C5H6Br2S5 (P-1): calculated and measured properties

Volume
- calculated, r2SCAN+rVV10: 15.54 Å³/atom
- experiment: 15.77 Å³/atom (150 K, diffraction)